Calculated properties

In4AlN4Sb in R3m, -2% equibiaxial strain in (0001) | r²SCAN | a 3.312 Å | c-axis lattice parameter 54.21 Å | density ρ 6.422 g/cm3 | average nearest-neighbor distance 2.132 Å | minimum first-shell coordination distance d_min of Al 1.855 Å | maximum distance from Al to its first-shell neighbors 1.988 Å
Zn4InPbSi2As8 in Amm2, uniaxial [010] strain of +1% | r²SCAN | a 8.110 Å | unit cell dimension b 8.219 Å | c-axis lattice parameter 11.32 Å | density ρ 5.453 g/cm3 | average nearest-neighbor distance 2.426 Å | minimum first-shell coordination distance d_min of In 2.636 Å
CdZn4S2Se3 in R3m, -2.4% equibiaxial strain in (0001) | HSE | a 3.917 Å | c-axis lattice parameter 50.12 Å | density ρ 5.050 g/cm3 | average nearest-neighbor distance 2.395 Å | minimum first-shell coordination distance d_min of Zn 2.331 Å | maximum distance from Zn to its first-shell neighbors 2.460 Å
CS2 in Cmce, at 1 GPa | HSE06+D3 | a 6.199 Å | unit cell dimension b 5.309 Å | c-axis lattice parameter 9.117 Å | density ρ 1.685 g/cm3 | average nearest-neighbor distance 1.541 Å | minimum first-shell coordination distance d_min of S 1.541 Å; vs observed: CS2 (Cmce): a = 6.344, b = 5.524, c = 8.997 Å (single crystal, 143 K, single-crystal X-ray diffraction, on the paper's own axes); CS2 (Cmce) at ambient pressure: density 1.554 g/cm³
ScAl6GaN8 in P3m1 | r²SCAN | a 3.157 Å | c-axis lattice parameter 20.39 Å | density ρ 3.666 g/cm3 | average nearest-neighbor distance 1.906 Å
Ag2HfTeO6 in Fm-3m | HSE | a 7.906 Å | density ρ 8.303 g/cm3 | average nearest-neighbor distance 2.095 Å
TlAlPo2 in I4/mcm, +1.5% equibiaxial strain in (001) | HSE | a 8.922 Å | c-axis lattice parameter 6.942 Å | density ρ 7.805 g/cm3 | average nearest-neighbor distance 2.926 Å | minimum first-shell coordination distance d_min of Tl 3.471 Å | maximum distance from Tl to its first-shell neighbors 3.745 Å
Mg3Pt2In2 in R-3m | r²SCAN | a 4.632 Å | c-axis lattice parameter 21.66 Å | density ρ 8.574 g/cm3 | average nearest-neighbor distance 2.714 Å
Cd5Zn2Te7 in R3m | HSE | a 4.550 Å | c-axis lattice parameter 78.39 Å | density ρ 5.621 g/cm3 | average nearest-neighbor distance 2.762 Å
LiSn2Cl5 in P1, +3% equibiaxial strain in (001) | GGA-PBEsol | a 5.707 Å | unit cell dimension b 6.699 Å | c-axis lattice parameter 6.750 Å | density ρ 3.137 g/cm3 | average nearest-neighbor distance 2.550 Å | minimum first-shell coordination distance d_min of Cl 2.415 Å
antifluorite rubidium oxide in Fm-3m | HSE | a 6.774 Å | density ρ 3.995 g/cm3 | average nearest-neighbor distance 2.933 Å | minimum first-shell coordination distance d_min of Rb 2.933 Å | maximum distance from Rb to its first-shell neighbors 2.933 Å; vs observed: a = 6.74 Å (fluorite, X-ray diffraction), density 4 g/cm³
YAgSn in P6_3mc, +3.6% equibiaxial strain in (0001) | r²SCAN | a 4.875 Å | c-axis lattice parameter 7.290 Å | density ρ 6.982 g/cm3 | average nearest-neighbor distance 2.971 Å | minimum first-shell coordination distance d_min of Y 3.113 Å | maximum distance from Y to its first-shell neighbors 3.645 Å; vs observed: unstrained YAgSn (P63mc): a = 4.683, c = 7.372 Å (polycrystal, X-ray diffraction)